Simulation summary

Q: What does LDA give for Ge3Sn (R3m)?
A: The atomic volume is 24.6 Å³ per atom.

Task: estimate the r²SCAN result for tetragonal AgAuSc (I4mm).
Answer: atomic volume 18.4 Å³ per atom

Task: estimate the GGA-PBEsol result for In2GaPSb2 (P3m1).
Answer: atomic volume 29.4 Å³ per atom

Task: estimate the BEEF-vdW result for monoclinic ordered Cd$_{0.25}$Zn$_{0.75}$Te$_{0.25}$Se$_{0.75}$ (Pm).
Answer: atomic volume 27.1 Å³ per atom

Q: What does MACE-MPA-0 (machine-learned potential) give for triclinic Ag$_{2}$BGaSSe$_{3}$ (P1) (+1% biaxial strain in the (001) plane)?
A: The atomic volume is 22.0 Å³ per atom.

Task: estimate the HSE06 result for SiGeO4 (Pnc2).
Answer: atomic volume 8.3 Å³ per atom

Task: estimate the SOGGA result for orthorhombic RuTiW$_{2}$ (Immm).
Answer: atomic volume 14.9 Å³ per atom

Q: What does GGA-PBEsol give for trigonal ordered Ga$_{0.375}$Al$_{0.625}$N (P3m1)?
A: The atomic volume is 10.8 Å³ per atom.

Task: estimate the HSE06 result for orthorhombic Ca$_{2}$GaPdRh (Imm2).
Answer: atomic volume 21.2 Å³ per atom

Task: estimate the LDA result for orthorhombic AuSi$_{3}$Sr (Fmm2).
Answer: atomic volume 18.7 Å³ per atom

Q: What does HSE06 give for Tl₂Mg₆N (Fm3̄m)?
A: The atomic volume is 19.5 Å³ per atom.

Q: What does sX-LDA give for rhombohedral Br$_{6}$Mo (R$\bar{3}$) (at 8 GPa)?
A: The atomic volume is 22.3 Å³ per atom.

Q: What does HSE06 give for Cu3Au-type CrPt$_{3}$ (+0.75% biaxial strain in the (110) plane)?
A: The atomic volume is 14.9 Å³ per atom.
Experimentally, unstrained CrPt3 (Pm-3m) has a volume of 14.52 Å³/atom (diffraction).

Task: estimate the GGA-PBEsol result for orthorhombic ordered In$_{0.8}$Ga$_{0.2}$As$_{0.2}$Sb$_{0.8}$ (Imm2) (at 6 GPa).
Answer: atomic volume 29.0 Å³ per atom

Task: estimate the r²SCAN result for trigonal HRbSbSc (P3m1).
Answer: atomic volume 31.4 Å³ per atom

Q: What does LDA give for orthorhombic ordered Cd$_{0.5}$Zn$_{0.5}$Te (Pmm2) (+2% biaxial strain in the (001) plane)?
A: The atomic volume is 30.8 Å³ per atom.

Task: estimate the LDA result for Mg2In2O5 (R3m).
Answer: atomic volume 12.8 Å³ per atom

Q: What does GGA-PBEsol give for hexagonal AgCo$_{2}$CuO$_{4}$ (P$\bar{6}$m2)?
A: The atomic volume is 10.2 Å³ per atom.

Q: What does r²SCAN give for orthorhombic Rh$_{5}$Ti (Cmmm)?
A: The atomic volume is 13.9 Å³ per atom.

Q: What does r²SCAN give for monoclinic Au$_{2}$BiCa$_{4}$P (P2/m)?
A: The atomic volume is 24.8 Å³ per atom.

Task: estimate the r²SCAN+D3(BJ)-ATM result for Ta5NbC3 (P3m1).
Answer: atomic volume 13.8 Å³ per atom

Task: estimate the PET-MAD-S 1.6 (machine-learned potential) result for orthorhombic BRu$_{2}$ (Pnnm).
Answer: atomic volume 11.7 Å³ per atom

Q: What does r²SCAN-L give for cubic Pt$_{3}$Ta (Pm$\bar{3}$m)?
A: The atomic volume is 16.0 Å³ per atom.
In experiments on Pt3Ta (Pmmn), the volume is 15.39 Å³/atom (diffraction).

Task: estimate the LDA result for chalcopyrite cadmium silicon diphosphide.
Answer: atomic volume 20.4 Å³ per atom